crystal	symmetry	method	remark	calculated band gap by G0W0 [eV]	experiment
YBO3	Cmcm	G0W0 from r²SCAN	-	8.25	-
B2S2O9	C2	G0W0 from r²SCAN	-	11.04	-
Al2CaSb2O7	R32	G0W0 from r²SCAN	-	5.44	-
Ga2Sr3O6	I4/mmm	G0W0 from r²SCAN	-	3.47	-
Sb2Se2S	Pnma	G0W0 from r²SCAN	-	1.42	Sb2Se2S (alloy, Pnma): band gap = 1.25 eV (nanostructure, optical absorption)
BaCaTi2O6	Amm2	G0W0 from r²SCAN	-	4.08	-
Ga4K2O7	P21/c	G0W0 from r²SCAN	-	5.38	-
ordered GeSe0.5S0.5	Pmc21	G0W0 from r²SCAN	-	1.73	GeSe0.5S0.5 (alloy, Pnma): band gap = 1.38 eV (polarised absorption and photoreflectance)
PrAsO3	P21/c	G0W0 from r²SCAN	4f levels left out	5.14	-
AlIn2Sb3	I-4m2	G0W0 from r²SCAN	-	0.96	-
InLuO3	P63cm	G0W0 from r²SCAN	-	3.79	-
Aurivillius-phase Ta2Bi2SrO9	Cmc21	G0W0 from r²SCAN	-	4.16	band gap = 3.94 eV (photoconductivity)